Simulation summary

Crystal; Space group; Case; Theory; Remark; Result; observed
HfTa2Nb2C5; Cm; B substituting for C (next to 3 Nb and 3 Ta), 1 in 15; SevenNet-0 (machine-learned potential); -; substitution energy -0.15 eV; -
Co2B; I4/mcm; (101) surface, 4.8 Å film; PBE; -; surface energy per unit area 2.68 J/m^2; -
ordered Ta0.8Nb0.2N; P-6m2; neutral V(Ta) defect (site 1 of 2), supercell of 40 atoms; r²SCAN+SOC; -; average DOS within approximately ±0.4 eV of the Fermi level 0.170 states/eV per atom; -
(110)-oriented CuNiIrRu surface; Pmm2; 6.5 Å thick film; LDA; -; average DOS within approximately ±0.2 eV of the Fermi level 1.250 states/eV per atom; -
YScSi2O7; C2; -; MACE-MPA-0 (machine-learned potential); -; formation energy per atom -3.37 eV/atom; -
VN; P6_3/mmc; -; r2SCAN; -; average DOS within approximately ±0.4 eV of the Fermi level 0.416 states/eV per atom; -
alpha-PtO2; P-3m1; two-dimensional (2D) nanosheet, 2 monolayers; PBE0@PBE; -; calculated Eg^dir 4.324 eV; -
(100)-oriented o-HfO2 surface; Pca2_1; 7.8 Å thick film; PET-MAD-S 1.6 (machine-learned potential); -; surface energy per unit area 1.49 J/m^2; -
Pb6S5Se; C2/m; -; MACE-MPA-0 (machine-learned potential); -; bulk modulus 49 GPa; -
(010)-oriented AlYGe surface; Cmcm; 20.6 Å thick film; PBEsol; -; workfunction 2.59 eV; -
InN; -; (10-10) surface slab, ~12 Å thick, outermost In replaced by B; PBEsol; -; ionization potential 5.47 eV; -
(100)-oriented Al4MoTi surface; P2/m; 6.1 Å thick film; PBE; -; "mean nearest-neighbour (NN) spacing 2.693 angstrom; geometric slab thickness excluding atomic radii 4.373 angstrom; separation of the closest pair of atoms 2.620 angstrom"; -
ordered In0.25Ga0.5Al0.25Sb; Cm; -; SevenNet-l3i5 (machine-learned potential); -; bulk modulus 34 GPa; -
(001)-oriented rock salt NiO surface; -; 8.4 Å thick film; PBE; not the ground state; "mean nearest-neighbour (NN) spacing 2.082 angstrom; geometric slab thickness excluding atomic radii 6.348 angstrom; separation of the closest pair of atoms 2.074 angstrom"; -
PdSeS; Pca21; (010) surface, 11.7 Å film; rev-vdW-DF2; doubtful: it includes the strain energy of another functional's geometry; surface energy per unit area 0.75 J/m^2; -
Sn2TiS6; -; Hf(Sn) defect in a sheet, site fraction 1/6; SCAN; doubtful: the cells may differ in a second way, such as a distortion that only some of them made, so their differences needn't come from the stated change; ionization potential 6.84 eV; -
(010)-oriented GaCoNa2O4 surface; C2/m; 7.3 Å thick film; SevenNet-l3i5 (machine-learned potential); -; surface energy per unit area 0.79 J/m^2; -
Ni2V; -; (001) surface slab, ~8 Å thick, outermost Ni replaced by Pt; r2SCAN; -; average DOS within approximately ±0.2 eV of the Fermi level 1.022 states/eV per atom; -
Ta2O5; Cmmm; -; AM05; -; calculated Eg^dir 2.696 eV; Ta2O5 (Amm2): band gap 4.0 eV (powder, diffuse reflectance)
Pt2Ge; P31m; Sb substituting for Ge (site 2 of 2), 1 in 9; LAK; doubtful: it includes the strain energy of another functional's geometry; substitution energy 0.70 eV; -
NbTa5C2N; P1; -; MACE-MPA-0 (machine-learned potential); -; "shear sound speed (polycrystalline) 2.771 km s⁻¹; Debye temperature ΘD from the average sound velocity 385.0 K"; -
ScGaCu2O4; P-3m1; neutral Cu(Sc) defect, supercell of 32 atoms; AM05; -; "net spin magnetic moment per cell 0.070 μ_B; largest atomic spin magnetic moment 0.033 μ_B"; -
ordered Cd0.25Hg0.25Mg0.5Se; Pmm2; -; PET-MAD-S 1.6 (machine-learned potential); -; average volume per atom 27.7 Å3/atom; -
ordered Zn0.5Cd0.5Ga2O4; F-43m; -; LDA; -; "G_Hill 68.69 GPa; modulus of elasticity (Hill average) 184.2 GPa; highest zone-center phonon frequency of the computed cell 769.6 1/cm; Poisson's ratio (Hill) 0.341; polycrystalline longitudinal sound velocity 6.624 km s⁻¹; shear sound speed (polycrystalline) 3.257 km s⁻¹"; -